Computed values

As measured, unstrained BiNbO4 (P-1) has a band gap of 3.36 eV (powder, diffuse reflectance). Within HSE06, orthorhombic BiNbO$_4$ in Cmc2$_1$, orthorhombic (+1% uniaxial strain along [100]) is found to have a calculated direct band gap of 3.977 eV, an E$_{strained}$ − E$_{unstrained}$ of 1.149 meV per atom and a uniaxial stress (tension positive) of 2.886 GPa.

triclinic Ag$_4$In$_4$Se$_5$S$_3$ in P1, triclinic was studied in HSE06, where its calculated direct band gap equals 1.338 eV.

Within HSE06, InAlSbAs in P3m1 is found to have a calculated direct band gap of 0.630 eV and a hole eff. mass (directional harmonic avg.) of 0.159 m0.

rhombohedral Bi4SSeTe4 in R3m (-2% uniaxial strain along [11-20]) was studied in HSE06, where its calculated direct band gap equals 0.510 eV.

GaAlPAs in Pmm2 (+2.25% biaxial strain in the (100) plane, other dimensions held) was studied in QSGW, where its calculated direct band gap equals 2.269 eV.

Within GW (G0W0@r2SCAN), tetragonal CS$_2$ in P4$_2$/mnm, tetragonal is found to have a calculated direct band gap of 6.099 eV.

Experiment gives CdZn3Se4 (alloy, F-43m) a band gap of 2.46 eV (film, 15 K, photoluminescence). Within LDA, tetragonal CdZn$_3$Se$_4$ in I$\bar{4}$2m, tetragonal is found to have a calculated direct band gap of 0.994 eV.

Within HSE06, monoclinic Ag$_4$Al$_3$GaTe$_8$ in Cm, monoclinic (-1.5% uniaxial strain along [001]) (remark: doubtful) is found to have a calculated direct band gap of 0.473 eV.

Within HSE06+D3, triclinic CF$_5$NS$_2$ in P$\bar{1}$, triclinic (at 6 GPa) is found to have a calculated direct band gap of 4.486 eV.

monoclinic SnGe$_2$Si$_3$N$_8$ in Cc, monoclinic was studied in GAM, where its calculated direct band gap equals 3.008 eV.

Measurements on unstrained SiC (3C, F-43m) find a smallest direct gap of 6.0 eV (298 K). Within r2SCAN, 27H-SiC (+1% uniaxial strain along [11-20], other dimensions held) is found to have a calculated direct band gap of 3.472 eV.

Within r2SCAN+D4, triclinic C$_9$H$_{11}$ClN$_2$O in P$\bar{1}$, triclinic is found to have a calculated direct band gap of 3.163 eV.

rhombohedral La$_2$CdPtO$_6$ in R$\bar{3}$, rhombohedral (-1.2% uniaxial strain along [1-100]) was studied in GW (G0W0@r2SCAN), where its calculated direct band gap equals 3.443 eV.

orthorhombic MgZnNa$_4$Si$_2$Se$_8$ in Amm2, orthorhombic (at 3 GPa) was studied in SCAN+rVV10, where its calculated direct band gap equals 1.739 eV.

SrAuSeF in P4/nmm was studied in LC-ωPBE, where its calculated direct band gap equals 6.146 eV.

Ba2ScNbO6 in Amm2 (-4.5% biaxial strain in the (010) plane) was studied in HSE06, where its calculated direct band gap equals 2.204 eV.

Experimentally, unstrained WO3 (P21/c) has a smallest direct gap of 3.5 eV (direct optical gap, photoelectrochemical). WO3 in P-421m (-2.4% uniaxial strain along [001]) was studied in LDA (remark: doubtful: the cell's symmetry or starting geometry may have kept it from a lower structure), where its calculated direct band gap equals 1.462 eV.

Within HSE06, orthorhombic In$_4$GaB$_2$N$_7$ in Imm2, orthorhombic is found to have a calculated direct band gap of 1.312 eV.

Within HSE06, Ga4Al3P2As5 in Imm2 (at 3 GPa) is found to have a calculated direct band gap of 2.052 eV.

Within HSE06, rhombohedral MgCdZn$_5$O$_7$ in R3m, rhombohedral (at 10 GPa) is found to have a calculated direct band gap of 2.009 eV.

Within r2SCAN+D3(BJ), triclinic C$_4$H$_6$N$_4$O$_3$S$_2$ in P$\bar{1}$, triclinic is found to have a calculated direct band gap of 3.637 eV.

monoclinic CuHg$_2$InS$_4$ in Cm, monoclinic (-1.2% biaxial strain in the (100) plane) was studied in HSE06, where its calculated direct band gap equals 0.670 eV.

orthorhombic Cu$_4$Ge$_2$Se$_3$S$_3$ in Pmm2, orthorhombic (Pmm2 order with 56% unlike pairs) was studied in HSE06 (remark: doubtful), where its calculated direct band gap equals 0.259 eV.

Within M08-HX, rhombohedral Sc$_2$Se$_2$Te in R3m, rhombohedral is found to have a calculated direct band gap of 4.152 eV.